Computed values

Crystal & Space group & Functional & Result & experiment \\
\hline
yttrium molybdate & #32 & r²SCAN & elastic stiffness constant C11 75.0 GPa; elastic stiffness constant C12 15.8 GPa; elastic stiffness constant C13 31.3 GPa; elastic stiffness constant C22 86.7 GPa; elastic stiffness constant C23 33.4 GPa; elastic stiffness constant C33 114 GPa & - \\
KNaGeO3 & Pna21 & r²SCAN & elastic stiffness constant C44 30.2 GPa; elastic stiffness constant C55 41.8 GPa; elastic stiffness constant C66 16.9 GPa & - \\
Ge₃Te₂Se & #156 & r²SCAN+rVV10 and r²SCAN & elastic stiffness constant C11 103 GPa; elastic stiffness constant C12 23.3 GPa; elastic stiffness constant C13 22.7 GPa; elastic stiffness constant C33 40.4 GPa; elastic stiffness constant C44 34.4 GPa; elastic stiffness constant C14 21.6 GPa & - \\
HfZrS₆ & #6 & r²SCAN+rVV10 and r²SCAN & elastic stiffness constant C44 20.3 GPa; elastic stiffness constant C55 11.3 GPa; elastic stiffness constant C66 34.9 GPa; elastic stiffness constant C15 -0.2 GPa; elastic stiffness constant C25 0.7 GPa; elastic stiffness constant C35 1.8 GPa & - \\
Cs₃BiSe₃ & #198 & r²SCAN+rVV10 and r²SCAN & elastic stiffness constant C11 22.2 GPa; elastic stiffness constant C12 7.4 GPa; elastic stiffness constant C44 5.1 GPa & - \\
BaFe₂F₈ & #5 & r²SCAN+U and HSE06 & elastic stiffness constant C44 38.2 GPa; elastic stiffness constant C55 28.3 GPa; elastic stiffness constant C66 32.2 GPa; elastic stiffness constant C15 -15.8 GPa; elastic stiffness constant C25 -12.3 GPa; elastic stiffness constant C35 3.1 GPa & - \\
Hg₃Se₂Cl₂ & #199 & r²SCAN+rVV10 and r²SCAN & elastic stiffness constant C11 30.8 GPa; elastic stiffness constant C12 26.2 GPa; elastic stiffness constant C44 10.7 GPa & - \\
SrSnTeO₆ & #149 & r²SCAN & elastic stiffness constant C11 229 GPa; elastic stiffness constant C12 109 GPa; elastic stiffness constant C13 53.0 GPa; elastic stiffness constant C33 104 GPa; elastic stiffness constant C44 41.3 GPa; elastic stiffness constant C15 -14.9 GPa & - \\
SrLaMnNbO₆ & #7 & r²SCAN+U and HSE06 & elastic stiffness constant C44 81.9 GPa; elastic stiffness constant C55 73.8 GPa; elastic stiffness constant C66 54.8 GPa; elastic stiffness constant C15 1.4 GPa; elastic stiffness constant C25 -4.0 GPa; elastic stiffness constant C35 4.8 GPa & - \\
Ge(BF₄)₂ & #5 & r²SCAN+rVV10 and r²SCAN & elastic stiffness constant C46 -0.3 GPa & - \\
Zn₂Sn₂AsP₃ & #5 & r²SCAN & elastic stiffness constant C44 54.0 GPa; elastic stiffness constant C55 37.6 GPa; elastic stiffness constant C66 54.2 GPa; elastic stiffness constant C15 -12.2 GPa; elastic stiffness constant C25 0.0 GPa; elastic stiffness constant C35 13.1 GPa & - \\
GaAl4Sb5 & Imm2 & r²SCAN+rVV10 and r²SCAN & elastic stiffness constant C11 106 GPa; elastic stiffness constant C12 23.1 GPa; elastic stiffness constant C13 42.1 GPa; elastic stiffness constant C22 106 GPa; elastic stiffness constant C23 42.1 GPa; elastic stiffness constant C33 87.3 GPa & - \\
ZnCoGeO₄ & #91 & r²SCAN+U and HSE06 & elastic stiffness constant C11 320 GPa; elastic stiffness constant C12 107 GPa; elastic stiffness constant C13 150 GPa; elastic stiffness constant C33 238 GPa; elastic stiffness constant C44 101 GPa; elastic stiffness constant C66 54.1 GPa & - \\
Bi6CoO8(SO4)2 & C2 & r²SCAN+U and HSE06 & elastic stiffness constant C11 70.8 GPa; elastic stiffness constant C12 27.4 GPa; elastic stiffness constant C13 44.1 GPa; elastic stiffness constant C22 89.1 GPa; elastic stiffness constant C23 28.3 GPa; elastic stiffness constant C33 115 GPa & - \\
B₈O & #8 & r²SCAN & elastic stiffness constant C44 171 GPa; elastic stiffness constant C55 194 GPa; elastic stiffness constant C66 210 GPa; elastic stiffness constant C15 24.7 GPa; elastic stiffness constant C25 -38.9 GPa; elastic stiffness constant C35 -3.2 GPa & - \\
KCu₂VS₄ & #40 & r²SCAN & elastic stiffness constant C44 9.9 GPa; elastic stiffness constant C55 8.2 GPa; elastic stiffness constant C66 7.4 GPa & - \\
KSi₂BO₆ & #19 & r²SCAN & elastic stiffness constant C11 128 GPa; elastic stiffness constant C12 10.7 GPa; elastic stiffness constant C13 25.6 GPa; elastic stiffness constant C22 146 GPa; elastic stiffness constant C23 26.4 GPa; elastic stiffness constant C33 157 GPa & - \\
Ag2BeGeO4 & I-4 & r²SCAN & elastic stiffness constant C16 1.6 GPa & - \\
SrCaFe₂As₂F₂ & #99 & r²SCAN and PBEsol+U & elastic stiffness constant C11 133 GPa; elastic stiffness constant C12 39.5 GPa; elastic stiffness constant C13 47.3 GPa; elastic stiffness constant C33 93.7 GPa; elastic stiffness constant C44 44.0 GPa; elastic stiffness constant C66 45.1 GPa & - \\
La₆Ge₂RuS₁₄ & #143 & r²SCAN & elastic stiffness constant C15 -0.4 GPa & - \\
MgBeSi₂P₄ & #82 & r²SCAN & elastic stiffness constant C16 -0.1 GPa & - \\
Li₂CaHfF₈ & #82 & r²SCAN & elastic stiffness constant C16 11.9 GPa & - \\
BaAs & #189 & r²SCAN+rVV10 and r²SCAN & elastic stiffness constant C11 59.3 GPa; elastic stiffness constant C12 30.2 GPa; elastic stiffness constant C13 26.6 GPa; elastic stiffness constant C33 57.4 GPa; elastic stiffness constant C44 23.7 GPa & - \\
Ti2Fe3As2 & R3m & r²SCAN & elastic stiffness constant C11 368 GPa; elastic stiffness constant C12 129 GPa; elastic stiffness constant C13 129 GPa; elastic stiffness constant C33 348 GPa; elastic stiffness constant C44 110 GPa; elastic stiffness constant C14 6.0 GPa & - \\
Bi2OS2 & Cmc21 & r²SCAN & elastic stiffness constant C11 111 GPa; elastic stiffness constant C12 32.7 GPa; elastic stiffness constant C13 27.1 GPa; elastic stiffness constant C22 69.2 GPa; elastic stiffness constant C23 42.5 GPa; elastic stiffness constant C33 52.2 GPa & - \\
Cu2HgI4 & P-42m & r²SCAN+rVV10 and r²SCAN & elastic stiffness constant C11 35.4 GPa; elastic stiffness constant C12 24.6 GPa; elastic stiffness constant C13 21.8 GPa; elastic stiffness constant C33 32.1 GPa; elastic stiffness constant C44 11.8 GPa; elastic stiffness constant C66 15.6 GPa & - \\
CdBeO₂ & #33 & r²SCAN & elastic stiffness constant C44 71.4 GPa; elastic stiffness constant C55 48.1 GPa; elastic stiffness constant C66 74.7 GPa & - \\
Li8TaNb7O24 & R3 & r²SCAN & elastic stiffness constant C15 0.2 GPa & - \\
AuGeAs & C2 & r²SCAN & elastic stiffness constant C44 64.2 GPa; elastic stiffness constant C55 61.6 GPa; elastic stiffness constant C66 22.2 GPa; elastic stiffness constant C15 -26.7 GPa; elastic stiffness constant C25 -5.0 GPa; elastic stiffness constant C35 -49.8 GPa & - \\
RhSbS & #198 & r²SCAN & elastic stiffness constant C11 269 GPa; elastic stiffness constant C12 62.2 GPa; elastic stiffness constant C44 68.6 GPa & - \\
α-ZnP2 & P43212 & r²SCAN & elastic stiffness constant C11 126 GPa; elastic stiffness constant C12 56.4 GPa; elastic stiffness constant C13 49.3 GPa; elastic stiffness constant C33 135 GPa; elastic stiffness constant C44 49.0 GPa; elastic stiffness constant C66 67.0 GPa & C11 102.1 GPa (single crystal, ultrasonic velocities), C12 30.76 GPa (single crystal, ultrasonic velocities), C33 115.7 GPa (single crystal, ultrasonic velocities), C44 42.85 GPa (single crystal, ultrasonic velocities), C66 52.08 GPa (single crystal, ultrasonic velocities) \\
BaLa2Ge2S8 & Cc & r²SCAN+rVV10 and r²SCAN & elastic stiffness constant C44 12.7 GPa; elastic stiffness constant C55 11.1 GPa; elastic stiffness constant C66 13.9 GPa; elastic stiffness constant C15 3.2 GPa; elastic stiffness constant C25 0.7 GPa; elastic stiffness constant C35 1.2 GPa & - \\